According to PET-OMat-S (machine-learned potential), tetragonal Ba₂ZrTiO₆ (P4/mmm) (at 4 GPa) has a volume per atom of 13.8 A^3/atom. According to PBE, Ga3AlAs4 (Amm2) has a volume per atom of 23.9 A^3/atom. According to PBEsol, PbFe2TiO6 (R3) (+0.5% biaxial strain in the (0001) plane) has a volume per atom of 11.3 A^3/atom. At the rigid-ion Morse (force field) level, monoclinic TiSi₂O₆ (C2) (-2% (001) biaxial strain) shows a volume per atom of 13.8 A^3/atom. At the MACE-MPA-0 (machine-learned potential) level, Sn2Zn3SSe4 (Cm) shows a volume per atom of 23.6 A^3/atom. According to PBEsol, rhombohedral Y₃Ag₄ (R3̄) has a volume per atom of 22.2 A^3/atom. At the r2SCAN level, monoclinic Nb₂W₂Mo (Cm) (+1.5% (001) biaxial strain) shows a volume per atom of 16.8 A^3/atom. According to PBEsol, Li4VH4 (I4/m) (remark: not the ground state) has a volume per atom of 9.2 A^3/atom. At the AM05 level, B1 yttrium monoarsenide shows a volume per atom of 23.9 A^3/atom. As measured, it has a volume of 24.21 Å³/atom (diffraction). At the AM05 level, cubic Li₂AuBi (F4̄3m) shows a volume per atom of 19.1 A^3/atom. In experiments on Li2AuBi (F-43m), the volume is 18.38 Å³/atom (diffraction). At the GFN1-xTB (tight binding) level, trigonal ordered Si₀.₅Ge₀.₅ (P3m1) (+2.4% (0001) biaxial strain) shows a volume per atom of 23.9 A^3/atom. According to PBE, hexagonal ordered Ta₀.₅Nb₀.₅Co₂ (P6̄m2) (-0.8% (0001) biaxial strain) has a volume per atom of 12.5 A^3/atom. According to TPSS, gray tin (elemental tin) has a volume per atom of 36.2 A^3/atom. Experiment gives Sn (Fd-3m) a volume of 34.19 Å³/atom (diffraction). According to MACE-MPA-0+D3(BJ) (machine-learned potential), MgCdZn2O4 (P3m1) has a volume per atom of 13.1 A^3/atom. At the rev-vdW-DF2 level, rock-salt germanium(II) selenide (Fm3̄m) shows a volume per atom of 22.4 A^3/atom. In experiments on GeSe (Pnma), the volume is 22.57 Å³/atom (diffraction). At the SevenNet-0 (machine-learned potential) level, Cd2ZnS2Se (P3m1) (+2.4% uniaxial strain along [11-20]) shows a volume per atom of 25.5 A^3/atom. According to PBE, SnS2 (Fd-3m) has a volume per atom of 24.8 A^3/atom. At the AM05 level, orthorhombic ordered Hf₀.₇₅Ti₀.₂₅Ge (Cmmm) shows a volume per atom of 18.7 A^3/atom. According to PBE, trigonal CdMnSe₂ (P3̄m1) (remark: not the ground state) has a volume per atom of 22.1 A^3/atom. According to PBE, Cd2SSe (R-3m) (-0.8% biaxial strain in the (0001) plane) has a volume per atom of 22.0 A^3/atom. According to PBE, rhombohedral Na₂ReMoO₆ (R3̄) has a volume per atom of 11.7 A^3/atom. At the vdW-DF-C09 level, tetragonal Ba₂ZrPbO₆ (P4/mmm) shows a volume per atom of 15.4 A^3/atom. According to PBE, W2AuAl5 (P4/mmm) (+0.5% biaxial strain in the (001) plane) has a volume per atom of 15.8 A^3/atom. According to PET-OMat-S (machine-learned potential), rhombohedral Nb₃Mo₃Al₂ (R32) (+2% (0001) biaxial strain) has a volume per atom of 16.8 A^3/atom. According to MACE-MPA-0 (machine-learned potential), tetragonal YVAs₂ (P4/mmm) (-1.5% (001) biaxial strain) has a volume per atom of 20.4 A^3/atom. At the SevenNet-l3i5 (machine-learned potential) level, SrHfP2 (R-3m) (at 1.5 GPa) shows a volume per atom of 22.5 A^3/atom. According to PBE, rhombohedral Fe₅CuSe₆ (R3̄) has a volume per atom of 16.0 A^3/atom. According to PET-OMAD-S+D3(BJ) (machine-learned potential), trigonal AlBNP (P3m1) (at 5 GPa) has a volume per atom of 10.9 A^3/atom. At the PBEsol level, rhombohedral RuCo (R3̄m) (remark: not the ground state) shows a volume per atom of 11.9 A^3/atom. According to PBEsol, cubic scandium (Sc) (Im3̄m) has a volume per atom of 23.9 A^3/atom. When Sc (P63/mmc) is measured, the volume is 25.00 Å³/atom (diffraction). According to PET-MAD-S 1.6 (machine-learned potential), monoclinic Zn₂GeSiN₄ (Pc) (+3% (010) biaxial strain) has a volume per atom of 11.3 A^3/atom. At the PET-OMat-S (machine-learned potential) level, Co6Ag (P-3m1) shows a volume per atom of 11.9 A^3/atom.